crystal, symmetry, system, theory, remark, calculated VBM–CBM gap [eV], experiment
NbWC, P3m1, "+1% uniaxial deformation along [112̄0], cell otherwise fixed", r²SCAN, -, 0.00, -
cubic perovskite lead titanate, -, -, HSE, -, 2.71, -
Ti2PtPdSi4, Pm, -1.2% biaxial strain in the (100) plane, revPBE, -, 0.00, -
Zn2SbBr, P3m1, +1% uniaxial strain along [1-100], PBE+D3(BJ), -, 0.00, -
rock-salt strontium selenide, Fm3̄m, -, GLLB-SC, -, 4.31, "optical gap 3.73 eV (NaCl type, 300 K, absorption edge)"
InTe, F-43m, -, GGA-PBE, -, 0.00, "InTe (I4/mcm): band gap 0.22 eV (polycrystal, optical absorption)"
In₈PAs₆Sb, Pmm2, -, r2SCAN+rVV10, doubtful: so small a gap may close between the k-points, 0.07, -
ordered ZrS₁.₅Se₀.₅, -, ultrathin sheet, rVV10, -, 0.83, -
In₂Ga₂AlAs₅, R3m, "R3m site ordering, fraction of unlike pairs = 43%", revPBE+D3(BJ), doubtful: so small a gap may close between the k-points, 0.04, -
ordered Cd₀.₅Zn₀.₅Se, P3m1, lattice parameters set to CdZnS₂ values, HSE06@PBE, -, 1.91, "unstrained Cd0.5Zn0.5Se (alloy, F-43m): band gap 2.1 eV (experimental value quoted from Adachi's 2009 compilation)"
ordered Ge₀.₂Si₀.₈C, I4̄, under uniaxial strain of -1% in the [110] direction, mBJ, -, 2.29, -
TiPdSi2, P21/m, +2.4% shear strain between [001] and [010], GGA-PBEsol, -, 0.00, -
zirconia, C2/m, -, MS2, -, 4.65, ZrO2 (phase not stated): band gap 5.8 eV (indirect)
SnGeSb4Te8, -, sheet, SCAN, -, 0.51, -
CrZn3As2Cl2, Cmm2, +6.75% shear strain between [010] and [001], LDA, -, 0.00, -
WMoS₂Se₂, P6̄m2, -1% (0001) biaxial strain, r2SCAN+D3(BJ), -, 0.78, "WMoS2Se2 (alloy, P63/mmc): optical gap 1.74 eV (nanostructure, UV-Vis absorbance)"
VSnS4, P2/m, -1.6% uniaxial strain along [001], r²SCAN, -, 0.00, -
Sc3GaAl2N6, Amm2, -, GGA-PBEsol, -, 1.54, -
lonsdaleite (carbon), -, "(0001)-plane biaxial strain: +1.6%, cell clamped out of plane", non-SCC DFTB (tight binding), -, 7.07, "unstrained C (diamond, Fd-3m): band gap 5.5 eV"
Li₄NbO₄, I4/m, +1.5% (001) biaxial strain, GGA-PBE, -, 0.00, -
LuInO₃, R3̄, -, r²SCAN, -, 3.26, -
GeSi₂N₄, Pm, -, optB88-vdW, -, 3.40, -
ordered In₀.₅Ga₀.₅Sb, P3m1, at a pressure of 4.5 GPa, GGA-PBE, -, 0.00, "In0.5Ga0.5Sb (alloy, F-43m) at ambient pressure: band gap 0.43 eV"
15R-ZnS, R3m, "-3.6% uniaxial strain along [11-20], other dimensions held", GGA-PBE, -, 2.21, "unstrained ZnS (sphalerite, F-43m): band gap 3.7 eV (0 K)"
BiSb₃Te₆, C2/m, -, HSE, -, 0.22, "BiSb3Te6 (alloy, R-3m): band gap 0.17 eV (FTIR absorption edge)"
AlBAs₂, P3m1, -, r²SCAN, -, 0.46, -
CaTiO₂S, P4/mmm, lattice parameters set to CaTiO₂Se values, MS2, -, 1.16, -
VMoSe₄, -, "ultrathin sheet, lattice parameters set to WMoSe₄ values", GGA-PBE, -, 0.00, -
LiCuS, P4̄2m, -, GGA-PBEsol, -, 0.69, "LiCuS (phase not stated): optical gap 2.0 eV (assuming indirect transition, sputtered film, optical transmission and reflection)"
ordered Ti₀.₅Hf₀.₅Si, Pmmm, -, GGA-PBEsol, -, 0.00, -
ordered Mg₀.₆₂₅Cd₀.₃₇₅S, P4̄, -, HSE, -, 3.59, -
ScGaO₃, P6₃/mmc, "(112̄0)-plane biaxial strain: +2.4%, cell clamped out of plane", HSE, -, 4.34, -